Calculated properties

* CuCr2Te4 [I41/amd], Fe substituting for Cu, 1 in 4: r2SCAN+rVV10 (remark: doubtful) N(E) within ~0.4 eV of EF 0.340 states/eV per atom, spin polarisation near the Fermi level -1.91 %, net magnetic moment of the simulation cell (spin only) 27.01 μB
* tin monosulfide [Cmc2_1, no. 36]: LDA (VWN) calculated Eg (direct) 1.075 eV; vs measured: SnS (orthorhombic puckered-layer (Pmcn), Pnma): smallest direct gap 1.28 eV (300 K, polarized reflection/transmission)
* AgAsLi2S3Se [Cm, no. 8]: PET-MAD-S 1.6 (machine-learned potential) polycrystalline shear wave velocity 1.985 km/s, ΘD (elastic) 238.1 K
* AsMnOSc [P4/nmm, no. 129], hafnium substitutional on scandium, substitution level 1/8: DFT (LDA) (remark: doubtful) net magnetic moment of the simulation cell (spin only) 11.61 μB
* BaH2Cu3V2O10 [C2/m], P substituting for O (site 1 of 4), 1 in 20: r2SCAN+D3(BJ) (remark: not the ground state) calculated max. energy gap near EF 0.667 eV, calculated occupied-unoccupied gap 0.287 eV
* cotunnite-type CaH2 [Pnma], neutral He interstitial, 24-atom cell, Ca-rich: TPSS (remark: doubtful: it includes the strain energy of another functional's geometry) E_f 1.4 eV
* CrO4Pd [I4_1md, no. 109]: MGGAC N(E) within ~0.4 eV of EF 0.252 states/eV per atom, spin polarisation near the Fermi level 97.64 %, maximum spin magnetic moment on a single atom 2.173 μB
* Nb3WMo2 [Cm]: optB88-vdW (remark: doubtful: it includes the strain energy of another functional's geometry) formation energy from the elements -0.1 eV per atom
* WPtAu [P4/nmm], (100) surface, 5.5 Å film: r2SCAN+SOC γ_surf 1.9 J/m²
* In2GaAl3As6 [P1], Tl substituting for Ga, 1 in 4: GW (G0W0@r2SCAN) calculated max. energy gap near EF 1.403 eV, calculated occupied-unoccupied gap 1.403 eV
* AsClSe [P6_3mc, no. 186], two-dimensional crystal, 1-layer-thick film: rVV10 cleavage energy Ecl 0.4 J/m²
* Ag2CdGeS4 [I-42m, no. 121], neutral sulfur monovacancy, 32-atom simulation cell, with respect to the elemental phases: DFT (PBEsol) E_f 1.8 eV
* CoY2Zn [Fm-3m, no. 225], neutral antisite zinc on the yttrium sublattice, 32-atom simulation cell, with respect to the elemental phases: DFT (LDA) (remark: doubtful: it includes the strain energy of another functional's geometry) E_f 1.7 eV
* TaNbSnO6 [Cm]: BLYP formation energy from the elements -2.7 eV per atom
* AlAuNb [P6_3/mmc, no. 194], (11-20) surface, film thickness 4.4 Å: DFT (r2SCAN) N(E) within ~0.2 eV of EF 0.587 states/eV per atom
* Cd8SSe7 [P3m1], In substituting for Cd (site 7 of 8), 1 in 24: DFT (LDA) (remark: doubtful: it includes the strain energy of another functional's geometry) substitution energy 0.6 eV